r²SCAN+D3(BJ)-ATM gives Ti2IrPtSi4 in Pm, No. 6 (+0.75% shear deformation between [010] and [100]) a density of electronic states g(E) within roughly 0.2 eV on either side of the Fermi level of 0.404 states/eV per atom.
PET-OMat-S (machine-learned potential) gives Al3As2Sb in P3m1, No. 156 ((10-10) in-plane biaxial strain of +1.5%, no out-of-plane cell relaxation) a lowest q = 0 optical phonon frequency ν_opt (minus sign if imaginary) of 53.50 cm^-1.
DFT-PBE gives wurtzite ZnSe in P63mc (remark: without LO-TO splitting) a highest phonon wavenumber at q = 0 (without LO–TO splitting) of 203 cm^-1. In experiments on ZnSe (zinc blende, F-43m), the highest zone-centre phonon is 205 cm⁻¹ (powder, 300 K, Raman scattering).
DFT-PBE predicts that SrCo6Si6 in Ibam, No. 72 has an enthalpy of formation of -0.5 eV/atom.